Computed values

tetragonal WAl3 (P4/mmm)
functional: r2SCAN
atomic volume: 15.5 Å^3/atom

HP1-silicon(IV) sulfide (P21/c)
functional: HSE06+D3
atomic volume: 23.9 Å^3/atom
lab value: SiS2 (I-42d): volume = 21.34 Å³/atom (diffraction)

hexagonal Na2AgCuTe2 (P-6m2)
functional: mBEEF
atomic volume: 25.3 Å^3/atom

orthorhombic Y2ScGaN4 (Pmmm)
functional: r2SCAN
atomic volume: 12.8 Å^3/atom

SiSe2 (I-42d)
functional: OFR2
atomic volume: 25.6 Å^3/atom
lab value: SiSe2 (Ibam): volume = 28.25 Å³/atom (diffraction)

trigonal In3GaPAs3 (P3m1)
functional: HSE06
atomic volume: 26.4 Å^3/atom

CaF2-type cobalt disilicide, under biaxial strain of -1% in the (111) plane
functional: r2SCAN
atomic volume: 12.4 Å^3/atom
lab value: unstrained CoSi2 (Fm-3m): volume = 12.87 Å³/atom (diffraction)

monoclinic Ca2Fe2Ge2C (C2/m)
functional: PET-OMat-S (machine-learned potential)
atomic volume: 16.9 Å^3/atom

cubic La4NiPt3Bi4 (P-43m)
functional: PBEsol
atomic volume: 26.4 Å^3/atom

orthorhombic Ti6Cd2Cu (Fmmm), under uniaxial strain of +0.75% in the [010] direction
functional: PET-MAD-S 1.6 (machine-learned potential)
atomic volume: 17.1 Å^3/atom

D022 TaPd3, under uniaxial strain of +3.6% in the [100] direction
functional: LDA
atomic volume: 14.6 Å^3/atom
lab value: unstrained TaPd3 (I4/mmm): volume = 15.01 Å³/atom (diffraction)

tetragonal ZnAlBO4 (I-4), under biaxial strain of -0.8% in the (001) plane
functional: r²SCAN+D4
atomic volume: 10.0 Å^3/atom

rhombohedral Sn2Si3C4Ge (R3m)
functional: r²SCAN+SOC
atomic volume: 14.5 Å^3/atom

cubic KBaTi2O6 (Fm-3m)
functional: PET-OMat-S (machine-learned potential)
atomic volume: 12.8 Å^3/atom

cubic dicopper oxide (Cu2O) (Pn-3m)
functional: HSE06
atomic volume: 13.1 Å^3/atom
lab value: volume = 12.97 Å³/atom (diffraction)

Zn7P (Fm-3m)
functional: PBEsol
atomic volume: 14.3 Å^3/atom